First-principles data

HSE06 predicts that cubic perovskite KNbO$_{3}$ has an atomic volume of 13 Å^3/atom. In the lab, KNbO3 (P4mm) shows a volume of 12.98 Å³/atom (diffraction).

HSE06 gives LiNbO3-type MgTiO$_{3}$ an atomic volume of 10 Å^3/atom. In the lab, MgTiO3 (R-3) shows a volume of 10.25 Å³/atom (diffraction).